Computed values

Formula & Symmetry & System & lab value & Method & Calculated band-gap energy [eV] \\
\hline
Pd3Te8 & R-3 & at 8 GPa & - & DFT (LDA) & 0.0 \\
GaAl2B2P5 & R3m & on the lattice of GaAl2B2As5 & - & GW (G0W0 from r²SCAN) & 1.6 \\
MnCoPd2Cu8 & I4mm & on the lattice of MnCoPd2Ni8 & - & DFT-HSE06 & 0.0 \\
MgZn2O3 & P-3m1 & - & MgZn2O3 (alloy, P63mc): band gap = 3.99 eV (film, optical transmission) & DFT-HSE06 & 3.3 \\